DFT results

At the r2SCAN0 level, CuHg(SeO3)2 (P21/c, no. 14) shows an energy of formation of -0.78 eV/atom.
According to MS2, ThSi2-type BaGe2 has an energy of formation of -0.53 eV/atom.
According to HSE06, rock-salt TiC (Fm-3m) has an energy of formation of -0.98 eV/atom. As measured, it has a formation enthalpy of -184.1 kJ/mol (298.15 K, oxygen bomb calorimetry).
At the revTPSS level, KBO2 (R-3c, no. 167) shows an energy of formation of -2.29 eV/atom. Experimentally, it has a formation enthalpy of -981.6 kJ/mol (298.15 K).
According to PBEsol, witherite (BaCO3) has an energy of formation of -2.36 eV/atom. In experiments on it, the formation enthalpy is -1216.3 kJ/mol (witherite, 298 K).
According to rev-vdW-DF2, Na2Ti3O7 (P21/m, no. 11) has an energy of formation of -2.93 eV/atom. In experiments on Na2Ti3O7 (P21/m), the formation enthalpy is -3489.5 kJ/mol (298 K).
According to rev-vdW-DF2, Ca3WO6 (P21/c) has an energy of formation of -3.02 eV/atom. Experimentally, it has a formation enthalpy of -2930 kJ/mol (298 K, thermochemical tables).
According to HSEsol, orthorhombic PrScO3 has an energy of formation of -3.71 eV/atom.
At the optB86b-vdW level, low-temperature GeS2 (Fdd2, no. 43) shows an energy of formation of -0.34 eV/atom. Measurements on GeS2 (phase not stated) find a formation enthalpy of -0.4332 eV/atom (298 K).
According to PBEsol, Cu2MnAl Heusler alloy (Fm-3m, no. 225) has an energy of formation of -0.08 eV/atom.
According to PBE+D3, livingstonite (HgSb4S8) has an energy of formation of -0.29 eV/atom.
According to BEEF-vdW, farringtonite (Mg3(PO4)2) has an energy of formation of -2.65 eV/atom. In the lab, it shows a formation enthalpy of -3745.1 kJ/mol (farringtonite, 298.15 K).
At the r2SCAN level, Mo5Ge3 (P63/mcm, no. 193) shows an energy of formation of 0.00 eV/atom.
At the BLYP level, filled skutterudite LaRu4P12 shows an energy of formation of -0.56 eV/atom.
According to revPBE, TlPbI3 (Cmcm, no. 63) has an energy of formation of -0.68 eV/atom.
At the HSE06+D3 level, cotunnite-type ThS2 shows an energy of formation of -2.34 eV/atom. Experimentally, it has a formation enthalpy of -626.3 kJ/mol, or -2.164 eV/atom (298 K).
According to BLYP, rock-salt NaI has an energy of formation of -1.36 eV/atom. As measured, it has a formation enthalpy of -288 kJ/mol (298 K).
At the vdW-DF-cx level, chalcopyrite ZnSnAs2 shows an energy of formation of -0.14 eV/atom. In experiments on it, the formation enthalpy is -58.6 kJ/mol, or -0.152 eV/atom.
According to PBEsol, BaEr2ZnO5 (Pnma) has an energy of formation of -3.01 eV/atom.
According to BEEF-vdW, LuCoC2 (Amm2, no. 38) has an energy of formation of -0.28 eV/atom.
At the HSEsol level, cubic Laves phase ScIr2 shows an energy of formation of -0.81 eV/atom. When ScIr2 (Fd-3m) is measured, the formation enthalpy is -198.9 kJ/mol, or -0.6872 eV/atom (powder, direct synthesis calorimetry).
According to HSE06, Pb5S2I6 (C2/m, no. 12) has an energy of formation of -0.68 eV/atom.
According to LAK, PbVO2(SeO3)F (Pbca, no. 61) has an energy of formation of -1.94 eV/atom.
At the r2SCAN, corrected for spin-orbit coupling level, CsTa3O6(SeO3)2 (P-3m1, no. 164) shows an energy of formation of -2.32 eV/atom.
According to PBEsol, chalcopyrite CdSiAs2 has an energy of formation of -0.10 eV/atom. Measurements on it find a formation enthalpy of -74.5 kJ/mol, or -0.193 eV/atom.
According to BEEF-vdW, Co2B (I4/mcm) has an energy of formation of -0.20 eV/atom.
According to r2SCAN, Ba4Au3Ge20 (Pm-3n) has an energy of formation of -0.37 eV/atom.
At the B3LYP level, C15 LuFe2 (Fd-3m, no. 227) shows an energy of formation of 0.01 eV/atom.
At the revTPSS level, CsCl-type PdAl shows an energy of formation of -0.88 eV/atom. Measurements on PdAl (phase not stated) find a formation enthalpy of -185 kJ/mol.
At the HSEsol level, CeNiC2 (Amm2, no. 38) shows an energy of formation of -0.37 eV/atom.
At the HSEsol level, BaFe2Se3 (Pnma, no. 62) shows an energy of formation of -1.15 eV/atom.
At the PET-OMATPES (a learned potential that was trained on r2SCAN), at its own relaxed structure and not DFT's level, fluorite-type SrF2 shows an energy of formation of -4.25 eV/atom. Experimentally, it has a formation enthalpy of -1216.3 kJ/mol (298 K).